DFT results

CuO8P2Zn2 in P-1, ε_biax = -3.6% in the (100) plane, all other strains zero / HSE06 / average nearest-neighbour interatomic distance 1.621 angstrom / shortest O–X distance (X in the first shell) 1.507 angstrom / longest center-to-vertex distance in the O coordination polyhedron 1.544 angstrom
Ca2CoPO6 in Fm-3m / PBEsol / net magnetic moment μ 0.40 μB/atom
Ga2Al4N3As3 in Cm, -1% uniaxial strain along [010] / PBEsol / atomic volume 15.9 Å3/atom
TiNb2Si3Ge3 in C2 / HSE06 / atomic volume 15.0 Å3/atom
Cs2F5Mn in P4/mmm, biaxially strained by +1% in the (001) plane / PBEsol (remark: not the ground state) / strain perpendicular to the (001) plane -0.459 %
MgMnMo2O8 in P2 / HSE06 / computed E_gap 2.53 eV
CoPd2Pt in Pmm2 / HSEsol / net magnetic moment μ 0.74 μB/atom
As4CaMg5 in P-3m1, biaxially strained by +2% in the (0001) plane / HSE06 / strain perpendicular to the (0001) plane -1.149 %
CClN in Pmmn, under 1.5 GPa pressure / HSE06+D3 / a 3.672 angstrom / lattice parameter b 5.408 angstrom / c 5.568 angstrom / D_calc 1.846 g/cc / average nearest-neighbour interatomic distance 1.304 angstrom [observed: CClN (Pmmn): a = 3.977, b = 5.684, c = 5.74 Å (diffraction, on the paper's own axes)]
delafossite CuGaO2 in R-3m, +1.12% shear deformation between [1-100] and [0001] / HSE06 / computed smallest direct gap 3.793 eV / E_strain 0.128 meV atom⁻¹ / shear stress τ 0.315 GPa [observed: unstrained CuGaO2 (Pna21): band gap 1.47 eV (powder, diffuse reflectance absorption edge)]
InPt3Sc4 in R-3m / r2SCAN+rVV10 / atomic volume 18.6 Å3/atom
F6Pb2Zn in I4/mmm / SevenNet-l3i5 (machine-learned potential) / formation energy -2.36 eV atom⁻¹